vdW-DF3-opt2 gives rock salt RbI [Fm-3m] a bulk modulus of 12 GPa. In the lab, RbI (Fm-3m) shows a bulk modulus of 10.6 GPa (300 K).
optB86b-vdW, Reuss's bound, as under hydrostatic pressure gives otavite (CdCO3) a bulk modulus of 94 GPa. In the lab, CdCO3 (R-3c) shows a bulk modulus of 97 GPa (calcite structure, powder, 300 K, high-pressure energy-dispersive XRD).